Calculated properties

Compound; Space group; System; Functional; Remark; Result; observed
rhombohedral boron subphosphide (B6P); R-3m; neutral B vacancy (next to 5 B and 1 P), 28-atom simulation cell; DFT-r2SCAN; doubtful: the moment doesn't fit the electron count, so bands are partly filled on this k-mesh; "total spin magnetic moment of the cell 0.525 μ_B; maximum site-projected spin moment 0.047 μ_B"; -
hexagonal S1 Se2 Zn3; P6_3mc; I substituting for Se (site 1 of 2), dopant: I, 25%; HSEsol; -; "computed largest gap near EF 1.196 eV; computed energy separation between the highest filled and lowest empty states 0.000 eV"; -
TiCo4Al; F-43m; -; optB86b-vdW; -; N(E) within ~0.4 eV of EF 1.305 states/eV per atom; -
molybdic anhydride-II; -; P substituting for O (site 2 of 3), substituted fraction x = 1/24; DFT-HSE06; -; computed energy separation between the highest filled and lowest empty states 0.000 eV; -
2H-SnS2; P-3m1; sheet, 3 layers; optB86b-vdW; -; computed Eg 1.42 eV; SnS2 (P-3m1): band gap 2.27 eV (monolayer)
Ga4 In2 S3 Se3; -; two-dimensional structure; DFT-PBEsol; -; "mean NN distance 2.414 Å; thickness between the outermost atoms 4.972 Å; lattice parameter a 3.748 Å; cell parameter along the b axis 19.49 Å; average distance from In to its 4 nearest neighbors 2.551 Å; average distance from Ga to its 4 nearest neighbors 2.454 Å"; -
B27 titanium monosilicide(100); -; film thickness 6.5 Å; PET-MAD-S 1.6 (machine-learned potential); -; E_surf 2.68 J/m2; -
2H-indium monoarsenide(10-10); -; film thickness 3.7 Å; DFT-PBEsol; -; computed direct gap Eg,dir 1.411 eV; InAs (wurtzite, P63mc): band gap 0.44 eV (nanostructure, 300 K, polarized photocurrent spectroscopy)
orthorhombic Ge4 K3 Li1; Pnma; Ba substituting for K (16-fold site), substituted fraction x = 1/12; DFT-PBEsol; -; "lattice parameter a 7.590 Å; cell parameter along the b axis 9.744 Å; unit-cell parameter c 12.29 Å; average distance from the dopant site to its 16 nearest neighbors 3.827 Å; volumetric strain based on volume per atom -0.883 %"; -
K4Se5S; Cm; -; PET-MAD-S 1.6 (machine-learned potential); -; "vt (polycrystal) 1.703 km s⁻¹; θD from elastic constants 179.9 K"; -
rhombohedral Bi1 I6 Sb1; R3; -; DFT-HSE06; doubtful: it includes the strain energy of another functional's geometry; mixing energy relative to BiI3 and SbI3 in the R-3 structure 0.243 meV/atom; -
L11 NiCu(10-10); -; film thickness 5.7 Å; DFT-PBEsol; -; "mean NN distance 2.408 Å; geometric slab thickness excluding atomic radii 4.787 Å; shortest interatomic distance 2.350 Å"; -